Computed values

With GW (G0W0 from PBE), we obtain for ScInN2 (P4/mmm) (+2.25% shear strain between [100] and [001]) a theoretical bandgap of 1.1 eV. With GW (G0W0 from PBE), we obtain for HgMg3S2Se2 (P3m1, trigonal) (-3% (11-20) biaxial strain) a theoretical bandgap of 1.9 eV. Calculations on WPt (Cmmm, orthorhombic) (keeping the WAl lattice) with DFT (LDA) yield a theoretical bandgap of 0.0 eV. Calculations on Pt3PdGeSi3 (Pm, monoclinic) with DFT-PBE yield a theoretical bandgap of 0.0 eV. With DFT-HSE06, we obtain for a sheet of TlGaSeTe a theoretical bandgap of 0.3 eV. Calculations on W2Mo (P-3m1, trigonal) (-0.75% (0001) biaxial strain) with AM05 yield a theoretical bandgap of 0.0 eV. Calculations on CdBi2O6 (C2/m, monoclinic) with DFT-PBE yield a theoretical bandgap of 0.0 eV. With GW (G0W0 from PBE), we obtain for gallium nitride (GaN) (-2% (0001) biaxial strain) a theoretical bandgap of 3.0 eV. In the lab, unstrained GaN (wurtzite, P63mc) shows a band gap of 3.4 eV (optical). With HSE06@PBE, we obtain for wurtzite magnesium telluride (under 3 GPa pressure) a theoretical bandgap of 3.7 eV. Experiment gives MgTe (β, wurtzite, P63mc) at ambient pressure a band gap of 3.49 eV (direct). With HSE06@PBE, we obtain for Cd2As3I (C2/c, monoclinic) a theoretical bandgap of 1.2 eV. With DFT-PBEsol, we obtain for In3Ga3N4Sb2 (Cm, monoclinic) a theoretical bandgap of 0.0 eV. With DFT-HSE06, we obtain for 3C-aluminum nitride ((111) in-plane biaxial strain of +2%, no out-of-plane cell relaxation) a theoretical bandgap of 4.4 eV. In experiments on unstrained AlN (zincblende, F-43m), the band gap is 5.34 eV.